First-principles data

Task: estimate the revM11 result for Al2BPAs2 [P3m1] (at 9 GPa).
Answer: theoretical bandgap 5.51 eV

Task: estimate the evGW0@r2SCAN result for MgB₂GeN₄ [I4̄2m] (-2.4% strain applied along the [100] axis).
Answer: theoretical bandgap 4.45 eV

Task: estimate the DSH result for Sr2CdO3 [Imm2] (+2.4% biaxial strain in the (001) plane, other dimensions held).
Answer: theoretical bandgap 3.71 eV

Q: What does HSE06 give for zinc metagermanate ilmenite?
A: The theoretical bandgap is 4.37 eV.

Q: What does HSE06 give for Sr2PdAlGa2 [P-6m2]?
A: The theoretical bandgap is 0.00 eV.

Task: estimate the HISS result for ScSnIO₆ [P312] (under biaxial strain of +1.2% in the (0001) plane).
Answer: theoretical bandgap 2.60 eV

Task: estimate the HSE06 result for BaGeAs₂O₈ [C2/m] (+1% biaxial (001) strain at constant perpendicular cell length).
Answer: theoretical bandgap 4.99 eV

Task: estimate the HSE06 result for Cd3Zn3S4Te2 [P3m1].
Answer: theoretical bandgap 1.31 eV

Q: What does WC give for SrMnCoP₂ [I4̄m2]?
A: The theoretical bandgap is 0.00 eV.

Q: What does HSEsol+SOC give for PdAuCuIn [Pmmm]?
A: The theoretical bandgap is 0.00 eV.

Q: What does HSE06 give for ZrTaSe₂Te₂ [P3m1]?
A: The theoretical bandgap is 0.00 eV.

Q: What does DD-r2SCANH give for Cs₂SCl₆ [Fm3̄m]?
A: The theoretical bandgap is 4.07 eV.

Q: What does r2SCAN give for Ba₆Co₂NiGe₃ [Cm]?
A: The theoretical bandgap is 0.00 eV.

Q: What does HSE06 give for CrPt₂Pd [P4/mmm]?
A: The theoretical bandgap is 0.00 eV.

Task: estimate the HSE06 result for TlInS [Cmcm] (under biaxial strain of -1.6% in the (001) plane).
Answer: theoretical bandgap 0.00 eV

Q: What does HSE06 give for NaLa2TaO6 [P21/c]?
A: The theoretical bandgap is 5.69 eV.

Task: estimate the MS0 result for ScInCO [P6₃mc].
Answer: theoretical bandgap 1.19 eV

Q: What does MN15-L give for Ti₂FeIr₂PdAl₂ [P4̄m2]?
A: The theoretical bandgap is 0.00 eV.

Q: What does OFR2 give for CdRu₂Al₃ [P4/mmm]?
A: The theoretical bandgap is 0.00 eV.

Q: What does rVV10 give for TlCdFBr2 [P21/m] (+0.5% biaxial strain in the (001) plane)?
A: The theoretical bandgap is 2.80 eV.

Q: What does OFR2 give for LuInSe2 [R3m]?
A: The theoretical bandgap is 0.68 eV.

Q: What does r2SCAN+SOC give for PbGe₂ [I4₁/amd] (using the SnGe₂ cell parameters)?
A: The theoretical bandgap is 0.00 eV.

Task: estimate the SOGGA result for beta1-Mg₃Nd.
Answer: theoretical bandgap 0.00 eV

Task: estimate the HSE06 result for Hg2GeTe4 [I-42m].
Answer: theoretical bandgap 1.17 eV
Measurements on Hg2GeTe4 (I-4) find a band gap of 0.4 eV (polycrystal, Goldsmid-Sharp estimate from the measured Seebeck maximum).

Task: estimate the TASK result for manganese(II) diarsenate (Mn₂As₂O₇) [C2/m] (remark: not the ground state).
Answer: theoretical bandgap 1.80 eV

Task: estimate the HSE06 result for Ca₄BiTeSBr [I4̄m2].
Answer: theoretical bandgap 1.89 eV

Q: What does HISS give for CuIn₂SnBi [P3m1] (using the AuIn₂SnBi cell parameters)?
A: The theoretical bandgap is 0.00 eV.

Task: estimate the DD-RSH-CAM result for K2NaVO8 [I-42m].
Answer: theoretical bandgap 6.11 eV

Q: What does WC give for KAg₂CuO₂ [I4/mmm]?
A: The theoretical bandgap is 0.00 eV.

Task: estimate the PBEsol+DMFT result for FePd [I41/amd] (+1% biaxial strain in the (001) plane).
Answer: theoretical bandgap 0.00 eV

Q: What does LDA give for SrInClBr2 [P21/m] (+1.2% biaxial strain in the (001) plane)?
A: The theoretical bandgap is 2.84 eV.

Q: What does LDA give for LiZrRhSn [F4̄3m]?
A: The theoretical bandgap is 1.40 eV.